triclinic TiV3O8 in P1, No. 1 by r2SCAN+U => incompressibility 169 GPa
tetragonal RbTlIn2Se4 in P4/nbm, No. 125 by r2SCAN+rVV10 => density 6.03 g cm⁻³, decomposition energy (negative if stable) 4 meV atom⁻¹, cohesive energy 3.30 eV atom⁻¹
monoclinic Ca2NiPdO6 in C2/m, No. 12 by r²SCAN => average volume per atom 11 Å3/atom
tetragonal ordered Ga0.25Al0.75Sb in I-42m, No. 121, temperature: 300 by r2SCAN+rVV10 => highest principal lattice thermal conductivity (LTC) at 300 K from an r2SCAN phonon BTE calculation 40.79 W m⁻¹ K⁻¹, isotopically pure average lattice thermal conductivity at 300 K (r2SCAN, BTE) 41.16 W m⁻¹ K⁻¹, 4ph scattering rate Γ_4ph normalised by the total rate for heat-carrying modes at 300 K (BTE with r2SCAN force constants) 16.8 %, cutoff MFP giving half of the total lattice thermal conductivity at 300 K by the BTE with the r2SCAN meta-GGA 929.8 nm, aa component of the lattice thermal conductivity tensor at 300 K (BTE with r2SCAN force constants) 40.79 W m⁻¹ K⁻¹, κ_ph(300 K) parallel to b from the Peierls–Boltzmann equation at the r²SCAN level 40.79 W m⁻¹ K⁻¹
awaruite (FeNi3) by phonons alone in PBEsol, with the spins held in order, at 300 K => electron mean free path due to electron-phonon scattering at 300 K 66.3 nm, phonon-limited electrical resistivity at 300 K 2.05 micro-ohm cm
ullmannite-type BiIrTe, temperature: 300 by r2SCAN+rVV10 => c-axis lattice thermal conductivity at 300 K from the Boltzmann transport equation with r2SCAN 13.66 W m⁻¹ K⁻¹
tetragonal Ag2BeGeTe4 in I-4, No. 82, temperature: 300 by Boltzmann equation in r2SCAN => κ_l,avg (300 K, phonon BTE, r2SCAN) 1.71 W m⁻¹ K⁻¹, minimum over directions of the lattice thermal conductivity κ_l at 300 K from r2SCAN Boltzmann transport 1.55 W m⁻¹ K⁻¹, max/min LTC anisotropy at 300 K (DFT-r2SCAN + BTE) 1.16, average phonon broadening relative to mode frequency at 300 K from the BTE with the r2SCAN functional 2.87 %, off-diagonal fraction κ_OD/κ_L at 300 K (BTE, r2SCAN) 4.84 %
trigonal BaGe2 in P-3m1, No. 164, spin-orbit: if heavy by linear response in r2SCAN => electron-phonon coupling constant λ 0.13
rhombohedral YBiO3 in R3c, No. 161 by HSE06 => calculated smallest direct gap 4.70 eV, calculated E_gap with SO coupling 4.14 eV, density 7.03 g cm⁻³, decomposition energy (negative if stable) 64 meV atom⁻¹ [observed: YBiO3 (defective fluorite-type cubic, Fm-3m): smallest direct gap 3.6 eV (film, spectroscopic ellipsometry and optical transmission)]
triclinic LiCuAsP3 in P-1, No. 2, temperature: 300 by r2SCAN+rVV10 => c-axis lattice thermal conductivity at 300 K from the Boltzmann transport equation with r2SCAN 6.96 W m⁻¹ K⁻¹
tetragonal MgAl2SiP4 in I-4, No. 82, temperature: 300 by HSE06 => c-axis κ_l at T = 300 K obtained by solving the BTE at the HSE06 level 40.43 W m⁻¹ K⁻¹
orthorhombic Rb3Cu5Se5 in C222_1, No. 20, wavelength: 633, thickness: 10 by r2SCAN+rVV10, from the optical spectrum => free-carrier plasma energy 2.77 eV
tetragonal Cs8Po in I4/m, No. 87 by r²SCAN => ΔH_f -0.3 eV atom⁻¹
orthorhombic AgCdVO4 in Pnma, No. 62 by r²SCAN => net magnetization 0.0 Bohr magnetons per atom
Ac3Au3Sb4 in I-43d by HSE06 => calculated energy band gap 0.9 eV
cubic SiO2 in Ia-3d, No. 230 by r²SCAN => average volume per atom 14 Å3/atom [observed: SiO2 (P3121): volume 12.62 Å³/atom (diffraction)]
orthorhombic Mn2PtO6 in P2_12_12, No. 18 by r2SCAN+U => density 7.59 g cm⁻³, decomposition energy (negative if stable) 8 meV atom⁻¹
trigonal PtTe2 in P-3m1, No. 164 by optB86b-vdW => density 9.96 g cm⁻³, decomposition energy (negative if stable) -72 meV atom⁻¹, density of states at the Fermi level 0.46 per eV per atom [observed: density 10.16 g/cm³ (moncheite)]
tetragonal In4SnBi4 in I4/m, No. 87 by r2SCAN+rVV10 => average volume per atom 29 Å3/atom
cubic Ca3Al2Ge3O12 in Ia-3d, No. 230 by G₀W₀@r2SCAN (with r2SCAN's spin-orbit coupling added) => calculated smallest direct gap from G0W0 with spin-orbit coupling 6.82 eV, calculated difference between the direct and fundamental band gaps (G0W0+SOC) 0.00 eV
tetragonal ThSn2N in P4/nmm, No. 129 by r2SCAN+rVV10, from the Fermi surface => average plasma frequency 6.05 eV
cubic Zr4Pd2N in Fd-3m, No. 227, (211) surface plane by r²SCAN => surface energy 2.0 J m⁻²
cubic Co2RhTe4 in Fd-3m, No. 227 by r²SCAN => average volume per atom 22 Å3/atom
MnGeO4 in P21/c by r²SCAN => maximum local moment m_max 2.46 μB, volume magnetization μ_0M 0.00 T, energy by which FM order is favored over the best competing order -33 meV per magnetic atom
tetragonal ScZrN2 in P4_2/mmc, No. 131 by r²SCAN => ΔH_f -2.1 eV atom⁻¹
trigonal TiV2Mo6 in P-31m, No. 162, (2-1-11) surface plane by r²SCAN => WF 4.6 eV
Co2Al2Si in P-3m1 by r²SCAN => net magnetization 0.0 Bohr magnetons per atom
cubic Ag3Pb2Si3P6 in I-43m, No. 217 by r2SCAN+rVV10 => density 5.86 g cm⁻³, decomposition energy (negative if stable) -21 meV atom⁻¹, cohesive energy 3.81 eV atom⁻¹
trigonal SnTe2 in P-3m1, No. 164, (01-11) surface plane by r2SCAN+rVV10 => WF 5.3 eV
scheelite-type NaSmW2O8 in I-4, No. 82 by r2SCAN+rVV10 => shear modulus μ 36 GPa, E-modulus 95 GPa
tetragonal NdTeF in P4/nmm, No. 129 by r²SCAN => electron-phonon coupling strength calculated with r2SCAN for 0.1 added electrons per atom 0.58, logarithmic average phonon frequency ω_log at a doping of 0.1 electrons per atom in r2SCAN 12.5 meV, superconducting T_c from an anisotropic r2SCAN calculation with 0.1 extra electrons/atom 3.4 K, r2SCAN superconducting transition temperature at a doping of 0.1 electrons per atom 2.7 K
Cu4B4TeSe7 in P1, (100) surface by r²SCAN => surface energy 0.2 J m⁻²